crystal & symmetry & system & experiment & theory & result \\
\hline
BiNaS$_2$ & R$\bar{3}$m & -0.8% biaxial strain in the (0001) plane & BiNaS2 (alloy, Fm-3m): band gap = 1.4 eV (nanostructure, optical absorption) & HSE06@PBE & calculated E$_g$^dir 2.296 eV \\
hcp Ir & - & - & - & optB88-vdW & electronic density of states near the Fermi level (within about 0.2 eV) 1.259 states/eV per atom \\
Ag2InN2I & I-4m2 & +0.5% biaxial strain in the (001) plane & - & PBE & electronic density of states near the Fermi level (within about 0.2 eV) 0.330 states/eV per atom \\
FeVBC & Pnma & - & - & PBE & maximum site-projected spin moment 0.000 μ_B \\